Computed values

compound  space group  case  functional  remark  ω<sub>max</sub>(Γ) [cm⁻¹]  experiment
GaNO4  P3221  -  SevenNet-l3i5 (machine-learned potential)  without LO-TO splitting  1075  -
La<sub>3</sub>YAl<sub>4</sub>O<sub>12</sub>  Im-3m  P = 6 GPa  GGA-PBEsol  without LO-TO splitting  793  -
hexagonal CsMgCl<sub>3</sub>  P6<sub>3</sub>/mmc  -  GGA-PBE  without LO-TO splitting  362  -
Co<sub>2</sub>RuSi  Fm-3m  constrained to the Co<sub>2</sub>FeSi lattice  MACE-MPA-0 (machine-learned potential)  without LO-TO splitting  277  -
Pb<sub>2</sub>TiSnO<sub>6</sub>  Pmm2  -  GGA-PBEsol  without LO-TO splitting  719  -
Fe<sub>6</sub>Co<sub>5</sub>Ni  Pmmm  -  EAM (force field)  without LO-TO splitting  310  -
Pd<sub>2</sub>ZnBi  Fm-3m  -  GGA-PBEsol  without LO-TO splitting  125  -
NaCl-type AgI  -  -  PBE+D3  without LO-TO splitting  55  AgI (P63mc): highest zone-centre phonon 112 cm⁻¹ (nanostructure, Raman scattering)